Calculated properties

- Mo3Si4 [I4/mmm], (101) surface, ending in Si over Mo, Si, Mo, Si and Mo: DFT (r2SCAN) directionally averaged tensile surface stress 2.3 N/m
- Ti8C5 [R-3m], Ti migration by the vacancy mechanism, path: the easiest that leads in all three directions: r2SCAN on a learned potential's paths 3D migration barrier 3.95 eV
- SrGeI4 [C2/m]: r2SCAN+rVV10 energy per unit area required to peel a layer from the bulk 10.8 meV Å⁻², exfoliation energy E_exf 63 meV/atom, interlayer binding energy for an energetically more favourable stacking 11.0 meV Å⁻²
- CaMgGe [Pnma], (101) surface, ending in CaGe over Ca, from the bulk band edges: hybrid DFT (HSE06) E_vac − E_VBM 2.9 eV
- RbOH·H2O [Cmc2_1], Cl_{O}, on the 4a site, fractional coordinates 0, 0.16, 0.49: r2SCAN with HSE06 band edges (+1/-1) level relative to the valence band maximum 4.04 eV, (+1/-1) level's depth below the conduction band minimum 2.10 eV
- alpha-quartz SiO2 [P3221], C on Si's site: hybrid DFT (HSE06) (remark: some electrons of C_Si(-2) may be the host's own; the host may rearrange around C_Si(-2)) metastable (-1/-2) level relative to the valence band maximum 7.36 eV, metastable (-1/-2) level's depth below the conduction band minimum 0.42 eV
- Sc2GeTe4 [C2/m], F_{Te}, Wyckoff position 4i (0.12, 0, 0.46), at the chemical potential limit that most favours the defect: r2SCAN+rVV10 with HSE06 band edges formation energy at the VBM for charge state +1 0.98 eV, formation energy at the VBM for charge state 0 1.78 eV
- stannite-type Cu2ZnSnSe4, Zn_{Sn}: r2SCAN with HSE06 band edges (remark: further charges may be stable) number of unpaired electrons in the -1 charge state 1, number of unpaired electrons in the -2 charge state 0.00
- MgGe0.375Si0.625N2 [Pna2_1], randomly substituted solid solution: DFT (r2SCAN) mean nearest-neighbour Si–N distance 1.75 Å, mean nearest-neighbour Ge–N distance 1.85 Å
- Mg5In2 [Ibam], interstitial Mg diffusion, path: the easiest: r2SCAN on a learned potential's paths E_m 0.12 eV
- Ca4ZrTi3Si4O20 [P-1], (11-2) surface, ending in 4 O over 4 O and Ca4ZrTi3Si4O4: DFT (r2SCAN) occupied surface-state level above the bulk VBM 0.71 eV, directionally averaged tensile surface stress 2.1 N/m
- BiCuSF2(0 0 1) [Cmcm], terminated by a half-occupied layer of Cu, with F beneath, from the bulk band edges: hybrid DFT (HSE06) CBM depth below vacuum 4.5 eV
- Y2FeAl4Ge2(1 0 1) [I4/mmm], Al-terminated, with Ge beneath: DFT (r2SCAN) surface relaxation Δz of the outer Al atoms (relative to the slab center, outward positive) -0.11 Å
- BaRh2Ge4S6 [Pbca], N on S's site, site 8c at 0.01 0.11 0.96: r2SCAN with HSE06 band edges (remark: further charges may be stable) (0/-1) level relative to the valence band maximum 0.17 eV, (0/-1) level's depth below the conduction band minimum 1.89 eV
- BaCoS2 [P-1]: DFT (r2SCAN) volume 23 Å³ per atom; vs lab value: BaCoS2 (Cmme): volume 23.37 Å³/atom (diffraction)
- V9O17(1 -1 1) [P-1], terminated by O (out of VO3), with V (out of V2O), O, a half-occupied layer of O, O, VO (out of VO3) and V beneath: DFT (r2SCAN) electron work function 5.1 eV
- CdZnTe2(01-18) [R3m], CdZnTe-terminated, with Te beneath, from the bulk band edges: r2SCAN+rVV10 E_vac − E_VBM 5.3 eV
- β-Ga2O3 [C2/m], Li_{Ga}-In_{Ga} complex: DFT (r2SCAN) (remark: the host may rearrange around In_Ga–Li_Ga(+1)) (+1/0) level relative to the valence band maximum 0.20 eV
- Cu3Sn(1 1 1) [Pm-3m], Cu3Sn-terminated, with Cu3Sn beneath: DFT (r2SCAN) directionally averaged tensile surface stress 3.2 N/m
- TaVO4(1 1 0) [C2/m], O-terminated, with O and V beneath: r2SCAN+U directionally averaged tensile surface stress 2.0 N/m
- SbO(PO4) [C2/c], (1 1 -1) face, terminated by a half-occupied layer of Sb, with O beneath, from the bulk band edges: DFT (r2SCAN) E_vac − E_VBM 7.7 eV
- Cu2CdSiSe4 [Pmn21], (010) surface, ending in 2 Se over 2 Cu: DFT (r2SCAN) directionally averaged tensile surface stress 0.3 N/m
- Ni(10-11) [P6_3/mmc], Ni-terminated, with Ni and Ni beneath: DFT (r2SCAN) mean surface energy γ 2.31 J/m², isotropic part of the mean tensile surface stress 1.9 N/m; vs lab value: Ni (Fm-3m): mean surface energy 1.9 J/m²
- SrTa4O11(10-12) [P6_322], O-terminated, with Ta2O, O and 5 O beneath: DFT (r2SCAN) surface relaxation Δz of the outer O atoms (relative to the slab center, outward positive) -0.11 Å
- ScAs3S6 [P2_1/m]: r2SCAN+rVV10 heat of formation -0.6 eV atom⁻¹
- YCu2 [Imma], neutral V_{Y}, Y-rich: DFT (r2SCAN) formation energy E_f 3.0 eV
- double perovskite Ba2MgWO6, V_{Mg}, in the growth environment that most promotes this defect: r2SCAN with HSE06 band edges formation energy at the VBM for charge state -2 5.33 eV
- FePS(0 1 0) [P2_1/c], PS-terminated, with 2 Fe beneath: DFT (r2SCAN) electron work function 4.8 eV
- LiBH4·H2O [P2_1/c]: r2SCAN+rVV10 energy per unit area required to peel a layer from the bulk 18.7 meV Å⁻², exfoliation energy E_exf 31 meV/atom, single-layer ionization energy (IE) 7.60 eV, electron affinity of the monolayer 0.77 eV
- HfZr2C3(1 3 1) [C2/m], HfZr2C3-terminated, with HfZr2C3 beneath: DFT (r2SCAN) surface formation energy 1.8 J/m²
- wurtzite AlN, Ti_{Al}: hybrid DFT (HSE06) (+1/0) level relative to the valence band maximum 3.53 eV, (+1/0) level's depth below the conduction band minimum 2.07 eV, (0/-1) level relative to the valence band maximum 4.88 eV, (0/-1) level's depth below the conduction band minimum 0.71 eV
- Cu2ZnSi0.75Ge0.25S4 [Pmn21], random alloy: DFT (r2SCAN) mean nearest-neighbour Si–S distance 2.15 Å, mean nearest-neighbour Ge–S distance 2.24 Å